Computed values

LaTiO3 [Imma] | HSEsol | cell volume per atom 11.8 A^3/atom; vs expt.: LaTiO3 (Pm-3m): volume 12.05 Å³/atom (diffraction)